r2SCAN gives Fe7Co (Im-3m) (remark: without LO-TO splitting) a highest-frequency Γ mode without LO–TO splitting of 314 cm^-1.
r2SCAN+U and HSE06 gives CaTiVO5 (C2/c) an electronic part of the relative permittivity (ε_el) of 4.68, an index of refraction of 2.16, a birefringence of 0.106, a reflectance R (hν < E_g) of 0.135, an electronic polarizability of 12.9 Å³ per formula unit and a highest LO frequency of the IR-active modes of 884 cm^-1.
r2SCAN + SOC predicts that electron transport in ordered MgSe0.8S0.2 (Immm) has a Seebeck coefficient S at T = 300 K and doping concentration 1e+18 cm⁻³ of -443 μV K⁻¹, a Seebeck coefficient S at T = 300 K and doping concentration 1e+19 cm⁻³ of -249 μV K⁻¹, a Seebeck coefficient S at T = 300 K and doping concentration 1e+20 cm⁻³ of -89 μV K⁻¹ and a Seebeck coefficient S at T = 300 K and doping concentration 1e+21 cm⁻³ of -24 μV K⁻¹.
r2SCAN predicts that ordered In0.5Ga0.5AlO3 (C2/c) has a dimensionless Fröhlich coupling strength for electrons of 1.77, a stabilisation energy of the electron polaron of 117 meV, an electron polaron effective mass of 0.49 m0, a hole Fröhlich coupling constant of 4.11, a hole-polaron binding energy E_b of 287 meV and an effective longitudinal optical phonon frequency of 64 meV.
HSE06 predicts that YAgS2 (P-421m) has an electronic part of the relative permittivity (ε_el) of 6.41, an index of refraction of 2.53, a birefringence of 0.126, a reflectance R (hν < E_g) of 0.188 and an electronic polarizability of 13.5 Å³ per formula unit.
r2SCAN+rVV10 predicts that ThOTe (P4/nmm) (at 300 K) has a median MFP of heat-carrying phonons of 16 nm, a median group speed of heat-conducting phonon modes of 2.1 km s⁻¹ and a median lifetime of the phonons responsible for heat conduction of 10 ps.
r2SCAN + SOC predicts that electron transport in Ba3SeS2 (P-3m1) has a Seebeck coefficient S at T = 600 K and doping concentration 1e+18 cm⁻³ of -592 μV K⁻¹, a Seebeck coefficient S at T = 600 K and doping concentration 1e+19 cm⁻³ of -394 μV K⁻¹, a Seebeck coefficient S at T = 600 K and doping concentration 1e+20 cm⁻³ of -204 μV K⁻¹ and a Seebeck coefficient S at T = 600 K and doping concentration 1e+21 cm⁻³ of -64 μV K⁻¹.
r2SCAN predicts that LiZnPS4 (I-4) (at 600 K) has a median MFP of heat-carrying phonons of 26 nm, a median group speed of heat-conducting phonon modes of 2.5 km s⁻¹ and a median lifetime of the phonons responsible for heat conduction of 8.8 ps.
r2SCAN+U and HSE06 predicts that Sr2MnWO6 (P2_1/c) has a static dielectric constant ε_0 of 25.8.
r2SCAN+rVV10 gives K2NaGaAs2 (Ibam) (at 300 K) an upper cut-off frequency enclosing 50% of the integrated spectral thermal conductivity κ(ω) for 100 nm grains of 50 cm^-1 and an upper cut-off frequency enclosing 90% of the integrated spectral thermal conductivity κ(ω) for 100 nm grains of 136 cm^-1.
PBEsol + SOC predicts that MgAu2Ga (P6_3/mmc) has a superconducting T_c for a Coulomb pseudopotential of 0.10 of 0.00 K and a superconducting T_c for a Coulomb pseudopotential of 0.16 of 0.00 K.
r2SCAN gives Ca5Si2N6 (C2/c) (at 600 K) an upper cut-off frequency enclosing 50% of the integrated spectral thermal conductivity κ(ω) for 100 nm grains of 150 cm^-1 and an upper cut-off frequency enclosing 90% of the integrated spectral thermal conductivity κ(ω) for 100 nm grains of 758 cm^-1.
As measured, PtGe (Pnma) has a Debye temperature of 274 K (orthorhombic MnP-type, ceramic, calorimetric, low-temperature specific heat fit below 6 K). r2SCAN predicts that MnP-type PtGe (Pnma) has a highest lattice vibrational frequency of 253 cm^-1, a ⟨ω_ph⟩ of 138 cm^-1, a Θ_D from the first moment of the phonon DOS of 266 K, a maximum phonon gap of 0 cm^-1, a zero-point energy (ZPE) of 25.8 meV atom⁻¹ and a gravimetric heat capacity at constant volume (298 K) of 0.178 J g⁻¹ K⁻¹.
r2SCAN+rVV10 gives Cs2CuNbSe4 (Fddd) (at 300 K) a median MFP of heat-carrying phonons of 10 nm, a median group speed of heat-conducting phonon modes of 1.5 km s⁻¹ and a median lifetime of the phonons responsible for heat conduction of 6.7 ps.
r2SCAN gives delta-NbNi3 (remark: without LO-TO splitting) a highest-frequency Γ mode without LO–TO splitting of 268 cm^-1.
r2SCAN gives Mn2Ge (P6_3/mmc) an average linear thermal expansion coefficient at 300 K of 18.0 ×10⁻⁶ K⁻¹, a mean linear CTE at 300 K (full QHA) of 19.9 ×10⁻⁶ K⁻¹, an electronic component α_e of the coefficient of thermal expansion of -0.1 ×10⁻⁶ K⁻¹, a Grüneisen parameter γ at 300 K of 1.62, a (∂P/∂T)_V at 300 K of 4.4 MPa/K and a volumetric expansion from zero-point vibrations relative to the static lattice of 0.68 % of volume.
r2SCAN + SOC predicts that electron transport in Ba3Sc4O9 (R-3) has a Seebeck coefficient S at T = 900 K and doping concentration 1e+18 cm⁻³ of -787 μV K⁻¹, a Seebeck coefficient S at T = 900 K and doping concentration 1e+19 cm⁻³ of -589 μV K⁻¹, a Seebeck coefficient S at T = 900 K and doping concentration 1e+20 cm⁻³ of -390 μV K⁻¹ and a Seebeck coefficient S at T = 900 K and doping concentration 1e+21 cm⁻³ of -190 μV K⁻¹.
r2SCAN predicts that MgHfO3 (R-3) (at 300 K) has a third-order force as a percentage of the second-order force for classical thermal displacements of 14, a percentage of the inverse lifetime of heat-carrying phonons due to four-phonon collisions of 4 and a percentage contribution of tunneling to thermal conductivity of 3.
r2SCAN predicts that Zn2Ga2O5 (R3m) (at 300 K) has a phonon frequency at which cumulative κ_lat reaches 50% of the total of 80 cm^-1 and a phonon frequency at which cumulative κ_lat reaches 90% of the total of 218 cm^-1.
r2SCAN gives Y2VIr3 (R-3m) a phonon energy at which the cumulative resistivity at 77 K reaches 50% of its total of 14 meV.
HSE06 + SOC predicts that electrons in Ag2HgSiSe4 (I-42m) has a Seebeck coefficient S at T = 300 K and doping concentration 1e+18 cm⁻³ of -226 μV K⁻¹, a Seebeck coefficient S at T = 300 K and doping concentration 1e+19 cm⁻³ of -80 μV K⁻¹ and a Seebeck coefficient S at T = 300 K and doping concentration 1e+20 cm⁻³ of -24 μV K⁻¹.
HSE06 + SOC gives SrPdSi (P213) a n_i at 300 K of 1.2e+21 per cm³, a n_i at 600 K of 1.2e+21 per cm³ and a n_i at 900 K of 1.2e+21 per cm³.
Experiment gives YOF (rhombohedral, R-3m) a density of 5.23 g/cm³ (powder, X-ray density, X-ray diffraction). r2SCAN gives cubic YOF (F-43m) an E_above_hull of 47 meV atom⁻¹, an atomization energy per atom of 6.78 eV/atom and a theoretical density of 5.28 g cm⁻³.
r2SCAN predicts that DyNi2B2C (I4/mmm) has a plasma frequency along the a axis of 5.0 eV and a Drude plasma energy ħω_p in the c direction of 4.4 eV.